{"formula": "GaCu2LiS4", "sg": "#82", "xc": "r²SCAN", "cell volume per atom [Å^3/atom]": 18.6}
{"formula": "BiInK", "sg": "#129", "xc": "r2SCAN+rVV10", "enthalpy of formation [eV per atom]": -0.36}
{"formula": "NaCuO", "sg": "I4/mmm", "case": "temperature: 300", "xc": "r2SCAN+U", "κ_L along c at 300 K (r2SCAN+U, phonon BTE) [W m-1 K-1]": 5.30}
{"formula": "Tl2TiTa2WO11", "sg": "C2/c", "xc": "r²SCAN", "cell volume per atom [Å^3/atom]": 12.3}
{"formula": "TiSc3N4", "sg": "#221", "xc": "r²SCAN", "enthalpy of formation [eV per atom]": -2.10}
{"formula": "Ga12ZnNa4P10", "sg": "#217", "xc": "r²SCAN", "volumetric mass density [g/cm3]": 4.02, "energy above the lowest-energy combination of other phases [meV atom⁻¹]": 77, "E_coh [eV per atom]": 3.13}
{"formula": "Al3LiSiSb2", "sg": "#156", "case": "carriers: holes", "xc": "a model fitted to full electron-phonon transport (PBEsol, on bands fitted to HSE06's, with spin-orbit coupling)", "optimal orientation-averaged p-type S²σ from a model fitted to full e-ph matrix elements [μW/(cm K²)]": 20}
{"formula": "RbTaO3", "sg": "Pm-3m", "xc": "r²SCAN", "cell volume per atom [Å^3/atom]": 13.1, "measured": "RbTaO3 (C2/m): volume 16.53 Å³/atom (diffraction)"}
{"formula": "(0001)-oriented T2-Al2MgC2 surface", "xc": "r²SCAN", "E_vac − E_VBM [eV]": 4.01}
{"formula": "Co8K3Te8", "sg": "#123", "xc": "r²SCAN", "remark": "the magnetic order is undecided", "net spin moment [Bohr magnetons per atom]": 0.00}
{"formula": "Ag2GaAlTe4", "sg": "I-42m", "xc": "HSE", "calculated VBM–CBM gap [eV]": 0.91}
{"formula": "Pb10Hf3Sn7O30", "sg": "R3", "xc": "r2SCAN+rVV10", "cell volume per atom [Å^3/atom]": 16.4}
{"formula": "Au5Sb2", "sg": "#166", "xc": "rev-vdW-DF2", "cell volume per atom [Å^3/atom]": 21.8}
{"formula": "InNaTe2", "sg": "#122", "xc": "r2SCAN+rVV10", "enthalpy of formation [eV per atom]": -0.71}
{"formula": "ScAgSe2", "sg": "#160", "xc": "r2SCAN+rVV10", "incompressibility [GPa]": 66}
{"formula": "AlSe", "sg": "P63/mmc", "xc": "r2SCAN+rVV10", "volumetric mass density [g/cm3]": 3.51, "E_coh [eV per atom]": 4.04}
{"formula": "MoSrO4", "sg": "#14", "xc": "r2SCAN+U", "κ_ph,a (300 K, r2SCAN+U BTE) [W m-1 K-1]": 0.72, "r2SCAN+U phonon thermal conductivity in the b direction at 300 K from the Boltzmann transport equation [W m-1 K-1]": 1.04, "κ_L along c at 300 K (r2SCAN+U, phonon BTE) [W m-1 K-1]": 0.87, "lattice thermal conductivity along the most conductive direction at 300 K (BTE, r2SCAN+U) [W m-1 K-1]": 1.04, "MFP above which phonons contribute half of κ_L at 300 K from the Boltzmann transport equation with r²SCAN+U [nm]": 3.1, "average κ_L at 300 K without isotope scattering (r2SCAN+U, phonon BTE) [W m-1 K-1]": 0.87, "measured": "MoSrO4 (I41/a): thermal conductivity 4.2 W/(m K) (in the basal plane, 300 K); MoSrO4 (tetragonal, I41/a): thermal conductivity 4.2 W/(m K) (single crystal, along c, 300 K)"}
{"formula": "Ca2ScIn2GaO8", "sg": "P21/m", "xc": "HSE", "calculated minimum direct energy gap [eV]": 4.56, "volumetric mass density [g/cm3]": 5.58}
{"formula": "C7H12", "sg": "#2", "xc": "HSE06+D3", "calculated minimum direct energy gap [eV]": 4.47, "volumetric mass density [g/cm3]": 1.08, "energy above the lowest-energy combination of other phases [meV atom⁻¹]": 77}
{"formula": "IrSrO3", "sg": "#148", "xc": "r²SCAN", "cell volume per atom [Å^3/atom]": 13.9}
{"formula": "(11-20)-oriented Mg12LuLiSe13S surface", "sg": "#156", "xc": "r2SCAN+rVV10", "E_vac − E_VBM [eV]": 4.34}
{"formula": "K2AgGaAs2", "sg": "Ibam", "case": "temperature: 300", "xc": "r2SCAN+rVV10", "largest eigenvalue of κ_lat (r2SCAN, phonon BTE, T = 300 K) [W m-1 K-1]": 1.05, "average LTC at 300 K excluding isotope scattering, from r2SCAN Boltzmann transport calculations [W m-1 K-1]": 0.85, "4ph scattering rate Γ_4ph normalised by the total rate for heat-carrying modes at 300 K (BTE with r2SCAN force constants) [%]": 12.0, "phonon mean free path at 50% cumulative lattice thermal conductivity at 300 K (BTE, r2SCAN) [nm]": 20.2, "lattice thermal conductivity κ_a at 300 K from r2SCAN BTE calculations [W m-1 K-1]": 0.76, "κ_ph(300 K) parallel to b from the Peierls–Boltzmann equation at the r²SCAN level [W m-1 K-1]": 0.73}
{"formula": "(210)-oriented Ru2LaSrO6 surface", "sg": "#31", "xc": "r²SCAN", "work function φ [eV]": 3.77}
{"formula": "HoTe", "sg": "P63/mmc", "xc": "r²SCAN", "cell volume per atom [Å^3/atom]": 28.9, "measured": "HoTe (Fm-3m): volume 28.23 Å³/atom (diffraction)"}
{"formula": "Cd6Cs6Te11", "sg": "#55", "xc": "r2SCAN+rVV10", "cell volume per atom [Å^3/atom]": 40.8}
{"formula": "(01-15)-oriented Nd3CaTe4 surface", "sg": "#166", "xc": "r²SCAN", "γ_surf [J/m²]": 0.52}
{"formula": "InSiSe", "sg": "R-3m", "xc": "r²SCAN", "incompressibility [GPa]": 25}
{"formula": "Zr4MgC5", "sg": "#87", "xc": "r²SCAN", "remark": "the magnetic order is undecided", "maximum local magnetic moment [μ_B]": 0.12, "magnetization [T]": 0.03, "absolute value of the spin polarization at E_F [%]": 8, "energy gain of the FM state over the most stable alternative spin configuration [meV per magnetic atom]": 2}
{"formula": "AgK3", "sg": "#12", "case": "spin-orbit: if heavy", "xc": "r2SCAN with the coupling to phonons", "Sommerfeld constant from r2SCAN with any spin-orbit coupling correction included [mJ/(mol K²)]": 6.44}
{"formula": "PbSiAsO6", "sg": "#149", "xc": "r2SCAN+rVV10", "volumetric mass density [g/cm3]": 6.78, "energy above the lowest-energy combination of other phases [meV atom⁻¹]": 78, "E_coh [eV per atom]": 4.97, "DOS(E_F) [per eV per atom]": 0.21}
{"formula": "NO2F", "sg": "#15", "xc": "HSE", "calculated minimum direct energy gap [eV]": 6.86}
{"formula": "YKTe2", "sg": "#160", "case": "temperature: 300", "xc": "Boltzmann equation in PET-MAD, on a structure that the potential relaxed and DFT didn't", "average κ_L at 300 K (MLIP, BTE) [W m-1 K-1]": 2.83, "largest eigenvalue of the κ_l tensor at 300 K (MLIP + BTE) [W m-1 K-1]": 3.45, "Boltzmann-transport lattice thermal conductivity κ_l along the poorest-conducting direction at 300 K from a machine-learned force field [W m-1 K-1]": 1.59, "lattice thermal conductivity anisotropy ratio κ_max/κ_min at 300 K (BTE, machine-learned potential)": 2.17, "isotopically pure mean κ_L at 300 K (MLIP, BTE) [W m-1 K-1]": 2.88, "mean frequency-normalised phonon linewidth at 300 K from MLIP-based Boltzmann transport [%]": 1.42}